Simulation summary

[HSE06] SrSn2Se3 in Immm, -1.2% uniaxial strain along [010]: calculated minimum vertical band gap = 1.095 eV, E(ε) − E(0) = 1.357 meV atom⁻¹, longitudinal stress in uniaxial tension (+) or compression (−) = -1.554 GPa
[PBEsol] Pd9Ni7 in I4/mmm (remark: doubtful; without LO-TO splitting): maximum zone-center phonon frequency (no LO-TO splitting) = 253 cm^-1
[r²SCAN] OsKRbO2F4 in Cm, external pressure of 8 GPa: atomic volume = 13.4 Å^3/atom
[rVV10] SnHg4S4Te in R3m, in the Pb4SnS4Te lattice (remark: doubtful): N(E) within ~0.2 eV of E_F = 0.293 states/eV per atom
[HSE06+D3(BJ)] C4H6P10 in P21/c: calculated E_g = 0.59 eV
[MS2] Ni7VGe2 in I4/mmm, external pressure of 4 GPa: N(E) within ~0.2 eV of E_F = 0.442 states/eV per atom
[HSE06] Nb6WFe in Amm2, on the lattice of V6WFe: calculated E_g = 0.00 eV
[PBEsol] Al4Ni5Mn in P4/mmm: formation enthalpy = -0.54 eV/atom
[LDA] NbNiO3 in R-3c: N(E) within ~0.2 eV of E_F = 0.894 states/eV per atom, spin polarisation of the electronic states near the Fermi level = -97.52 %, maximum local spin moment = 0.960 μ_B
[SOGGA11] vanadium dioxide in Pa-3, in the SnO2 lattice: calculated E_g = 0.00 eV [measured: unstrained VO2 (phase not stated): band gap 0.6 eV (approximate value)]
[PBEsol] Pb3Hg2S5 in I4/mmm: atomic volume = 23.7 Å^3/atom
[PBEsol] ZrO2 in P42/nmc: atomic volume = 11.1 Å^3/atom [measured: volume 11.13 Å³/atom (diffraction)]
[PBEsol] Ca3Al3Ge2NbO14 in P321: bulk elastic modulus = 107 GPa
[PBEsol+DMFT] ordered MnSe0.5Te0.5 in P3m1, in the Cd2SeTe lattice: highest long-lived on-site d-electron moment in the paramagnetic (PM) phase = 4.871 μ_B, largest instantaneous d-electron local moment = 4.884 μ_B
[PBEsol] PtTa3S4Te4 in R3m: formation enthalpy = -0.62 eV/atom
[MS0] Cd3MgSe2Te2 in P3m1: formation enthalpy = -0.65 eV/atom
[r2SCAN+D3(BJ)] Bi2Te3 in C2/m: polycrystalline shear modulus in the Voigt-Reuss-Hill approximation = 13.66 GPa, VRH-averaged elastic modulus E = 35.13 GPa, Poisson's ratio from the Hill-averaged bulk and shear moduli = 0.286 [measured: Bi2Te3 (R-3m): shear modulus 18 GPa (polycrystal, 300 K, resonant ultrasound), Young's modulus 32 GPa]
[PET-OMat-S (machine-learned potential)] MnPd7 in Cmmm: formation enthalpy = -0.14 eV/atom
[PBEsol] Fe4Hf5Ge in P4/mmm: N(E) within ~0.2 eV of E_F = 0.493 states/eV per atom
[HSE12] TaV3Co4Ge4 in Cc (remark: doubtful: it includes the strain energy of another functional's geometry): energy per atom referenced to the Pm atomic arrangement = 2.185 meV atom⁻¹
[GLLB-SC] PbBiF7 in P-1 (remark: doubtful): harmonic average of the effective mass of holes over crystal directions = 3.070 m0
[SevenNet-0 (machine-learned potential)] Pd4CoNiIn6 in I4/mmm: atomic volume = 17.1 Å^3/atom
[r²SCAN] La3RuSn in Pm-3m: Poisson's ratio from the Hill-averaged bulk and shear moduli = 0.286, longitudinal acoustic velocity (polycrystalline average) = 3.781 km s⁻¹, isotropic aggregate V_S = 2.069 km s⁻¹, Debye characteristic temperature from elastic data = 216.2 K
[r²SCAN] ZnSnEu3Te5 in R3m: magnetic moment = 2.10 μB per atom